DFT results

1. C54 TiGe2: r²SCAN V/N 15.8 Å³/atom; vs experimental value: volume = 15.97 Å³/atom (diffraction)
2. β-tin Si, (110) slab, 21.9 Å thick film: GGA-PBEsol work function 4.80 eV; vs experimental value: Si (Fd-3m): work function = 4.7 eV (single crystal, (110) face, clean reconstructed surface)
3. CuInTe2 (I-42d): GGA-PBEsol V/N 29.4 Å³/atom; vs experimental value: volume = 29.33 Å³/atom (diffraction)
4. Pb2SeS, two-dimensional crystal: HSE06@PBE electron affinity χ 2.84 eV